Calculated properties

LDA gives Janus SnSSe (P3m1) a V/N of 23.2 Å3/atom.
SevenNet-l3i5 (machine-learned potential) gives AsBaPPd2 (P4mm) a V/N of 22.4 Å3/atom.
MACE-MPA-0 (machine-learned potential) gives half-Heusler AuLuSn a V/N of 24.4 Å3/atom. When it is measured, the volume is 23.58 Å³/atom (diffraction).
PBEsol predicts that RuCo2MnNi4 (P-4m2) has a V/N of 11.0 Å3/atom.